{"compound": "Ca2GeO4", "space_group": "#139", "system": "at 16 GPa", "method": "WC", "calculated electronic band gap [eV]": 4.19}
{"compound": "VAu3", "space_group": "#221", "system": "keeping the VPt3 lattice", "method": "HSE06", "calculated electronic band gap [eV]": 0.00}
{"compound": "Zr3ReAl3Si2", "space_group": "#189", "system": "[0001] axis strained uniaxially by +2%", "method": "r²SCAN", "calculated electronic band gap [eV]": 0.00}
{"compound": "C6H4ClNO", "space_group": "#4", "system": "at 1.5 GPa", "method": "HSE06+D3(BJ)", "remark": "doubtful", "harmonic average of the effective mass of holes over crystal directions [m₀]": 7.338}
{"compound": "Sb4SSe3Te2", "space_group": "R3m", "system": "-3% biaxial strain in the (0001) plane, other dimensions held", "method": "rev-vdW-DF2", "remark": "doubtful: the gap is so narrow that the bands may be crossed or inverted", "calculated smallest direct gap [eV]": 0.266}
{"compound": "CaCdPH", "space_group": "#186", "system": "under biaxial strain of -2% in the (0001) plane", "method": "r2SCAN-L", "calculated electronic band gap [eV]": 1.37}
{"compound": "CuW8", "space_group": "I4/mmm", "method": "r²SCAN", "density [g cm⁻³]": 18.14, "mean nearest-neighbour (NN) spacing [Å]": 2.714, "lattice parameter a [Å]": 9.415, "c lattice constant [Å]": 3.170, "mean Cu-site bond distance (CN = 8) [Å]": 2.723}
{"compound": "HfGeSi2O8", "space_group": "#143", "system": "under biaxial strain of +1.6% in the (0001) plane", "method": "r²SCAN", "volume per atom [Å³ per atom]": 19.1}
{"compound": "Tm3PbC", "space_group": "Pm-3m", "method": "PBEsol", "calculated electronic band gap [eV]": 0.00}
{"compound": "U2CoS5", "space_group": "C2/c", "system": "+3% biaxial strain in the (001) plane", "method": "PET-OMat-S (machine-learned potential)", "volume per atom [Å³ per atom]": 19.4}
{"compound": "Ca2FeCuO4", "space_group": "Cmmm", "method": "r²SCAN", "reflectivity R(λ = 589 nm) [%]": 10.32, "real refractive index (589 nm)": 1.854, "extinction coefficient κ (λ = 589 nm)": 0.352, "real refractive index (193 nm)": 1.723, "extinction coefficient κ (λ = 193 nm)": 0.724}
{"compound": "Cu2SnGeO6", "space_group": "#25", "system": "under biaxial strain of -1.5% in the (001) plane, other dimensions fixed", "method": "r2SCAN+D3(BJ)", "DOS within ~0.2 eV of E_F [states/eV per atom]": 0.469, "strain energy per atom [meV per atom]": 4.791, "⟨σ_∥⟩ (tension positive) [GPa]": -3.841}
{"compound": "Ba3ZrTi2O9", "space_group": "P-3m1", "method": "rigid-ion Morse (force field)", "volume per atom [Å³ per atom]": 13.4}
{"compound": "La2PtP2", "space_group": "#194", "method": "SevenNet-l3i5 (machine-learned potential)", "remark": "without LO-TO splitting", "highest-frequency Γ mode without LO–TO splitting [cm-1]": 223}
{"compound": "Cs2CrOBr5", "space_group": "#107", "method": "r²SCAN", "ΔE_f [eV atom⁻¹]": -1.53}
{"compound": "LiMgFeO3", "space_group": "#44", "system": "[001] axis strained uniaxially by -1.5%", "method": "r²SCAN", "maximum atom-resolved spin moment [μ_B]": 4.036, "strain energy per atom [meV per atom]": 1.613, "uniaxial stress σ (positive in tension) [GPa]": -3.742}
{"compound": "MnNi3Al2", "space_group": "#123", "method": "PBEsol", "remark": "without LO-TO splitting", "highest-frequency Γ mode without LO–TO splitting [cm-1]": 343}
{"compound": "Mn2Fe5Pd3", "space_group": "#10", "method": "r²SCAN", "DOS within ~0.2 eV of E_F [states/eV per atom]": 0.563, "DOS spin polarization near E_F [%]": -52.63, "maximum atom-resolved spin moment [μ_B]": 3.647}
{"compound": "NbMoSi2C4", "space_group": "P3m1", "system": "P3m1 order with 30% unlike pairs", "method": "r2SCAN+rVV10", "remark": "doubtful: the average over energy may be far from the value at the Fermi level itself, and can even change the other way", "DOS within ~0.4 eV of E_F [states/eV per atom]": 0.417}
{"compound": "GaFe", "space_group": "#221", "method": "PBEsol+DMFT", "max. long-lived d moment (PM state) [μ_B]": 0.686, "largest instantaneous d-shell moment m_inst [μ_B]": 1.813, "mass enhancement m*/m": 1.846}
{"compound": "AgBC4P4", "space_group": "#215", "method": "PBEsol", "remark": "doubtful", "harmonic average of the effective mass of holes over crystal directions [m₀]": 1.327}
{"compound": "Sr4CaSnS6", "space_group": "#12", "method": "PBEsol", "ΔE_f [eV atom⁻¹]": -1.88}
{"compound": "ilmenite-type ZnTiO3", "space_group": "R-3", "system": "+0.5% uniaxial strain along [0001]", "method": "LDA", "average electron effective mass [m₀]": 2.99}
{"compound": "WMoS3Se", "system": "free-standing 2D crystal, uniaxially strained in-plane by +1%, normal to a shortest lattice vector", "method": "mTASK", "remark": "doubtful", "harmonic average of the effective mass of holes over crystal directions [m₀]": 0.432}
{"compound": "Pb7HgSe7Te", "space_group": "#156", "method": "HSE06", "remark": "doubtful: it includes the strain energy of another functional's geometry", "ΔE_f [eV atom⁻¹]": -0.42}
{"compound": "CaPb2Te3", "space_group": "P-3m1", "method": "PBEsol", "harmonic average of the effective mass of holes over crystal directions [m₀]": 0.177, "Voigt–Reuss–Hill shear modulus [GPa]": 24.69, "aggregate Young's modulus Y (VRH) [GPa]": 62.29, "single-crystal elastic constant C11 [GPa]": 74.09, "single-crystal elastic constant C12 [GPa]": 21.37}
{"compound": "BiGaTeO6", "space_group": "#149", "method": "DD-r2SCANH", "calculated electronic band gap [eV]": 4.37, "experiment": "band gap = 3.49 eV (298 K, UV-vis diffuse reflectance)"}
{"compound": "TiMn2B4", "space_group": "#71", "method": "r²SCAN", "volume per atom [Å³ per atom]": 8.5}
{"compound": "Pt6Al8Si", "space_group": "#148", "method": "PET-MAD-S 1.6 (machine-learned potential)", "ΔE_f [eV atom⁻¹]": -1.01}
{"compound": "Mo3WTe8", "space_group": "#44", "system": "under biaxial strain of +1.5% in the (010) plane, other dimensions fixed", "method": "MS2", "calculated smallest direct gap [eV]": 0.861}
{"compound": "Ba2PtCuSb2", "space_group": "#187", "system": "under biaxial strain of -1.5% in the (0001) plane", "method": "r²SCAN", "calculated electronic band gap [eV]": 0.00}
{"compound": "SrCaPb", "space_group": "#62", "system": "+2.4% shear, axes [010] and [001]", "method": "LDA", "calculated electronic band gap [eV]": 0.31}